Computed values

According to PBEsol, NaCaYF₆ in #143 has a static permittivity of 9.1.

According to PBEsol, Ag₃TaSSe₃ in #160 (biaxial ε∥ = -2.25%, (0001) plane) has a static permittivity of 6.0.

According to PBEsol, Ba₃Al₄O₉ in #166 has a static permittivity of 17.4.

In the lab, unstrained SnS2 (P-3m1) shows a static permittivity of 6.2 (along c). According to r2SCAN, SnS₂ in #227 (applied [001]–[110] shear of +5.4%) has a static permittivity of 12.7.

According to r2SCAN+D4, Na3AuS2 in R-3c has a static permittivity of 7.1.

At the PBEsol level, SrNbNO₂ in #99 (remark: doubtful) shows a static permittivity of 35.1.

According to PBEsol, ZnIr₂S₄ in #227 (remark: doubtful) has a static permittivity of 13.6.

According to PBEsol, InAlP₂ in #160 (biaxial ε∥ = +1%, (11-20) plane) (remark: doubtful) has a static permittivity of 12.2.

At the r2SCAN level, BaCaGe4S10 in P1 (remark: doubtful) shows a static permittivity of 14.8.

According to r2SCAN, K₃AgO₂ in #72 has a static permittivity of 7.6.

At the PBEsol level, KBiF4 in P4/mmm shows a static permittivity of 49.0.

In experiments on unstrained BaO (rocksalt, Fm-3m), the static permittivity is 34. According to r2SCAN, NiAs-type BaO in #194 (+1.2% [1-100] uniaxial strain) has a static permittivity of 23.8.